compound, symmetry, theory, ΔEf [eV/atom], measured
NiV2S4, P-3m1, r²SCAN+rVV10, -0.9, -
rhombohedral Sc6IrO12, "R-3, #148", r²SCAN+rVV10, -3.2, -
orthorhombic TeO2, "P212121, #19", r²SCAN+rVV10, -1.1, TeO2 (P43212): formation enthalpy = -322.7 kJ/mol (298.15 K)
Ca3HfV12O32, C2/m, HSE, -2.7, -
tetragonal ordered ZnTe0.2Se0.8, "I-4m2, #119", r²SCAN+rVV10, -0.8, -
Mg2RhZn3, R-3m, r²SCAN, -0.4, -
Sc4V23Ge24Sb, C2, r²SCAN, -0.4, -
orthorhombic BeB2C2, "Pmmn, #59", r²SCAN, -0.1, -
monoclinic Rb2BaOsO6, "C2/m, #12", r²SCAN, -1.8, -
orthorhombic Ti4GaN2, "Cmcm, #63", r²SCAN, -1.4, -
YC, Fm-3m, r²SCAN, -0.1, -
rhombohedral MnReF6, "R-3, #148", r²SCAN+rVV10, -2.6, -
baddeleyite-type NbON, "P21/c, #14", HSE, -1.8, -
tetragonal Na2CdSnS4, "I-4, #82", HSE06+D3, -0.9, -
orthorhombic La3AcO4Cl4, "Pmm2, #25", r²SCAN+rVV10, -3.6, -
hydroxylborite (Mg3(BO3)(OH)3), -, r²SCAN, -2.3, -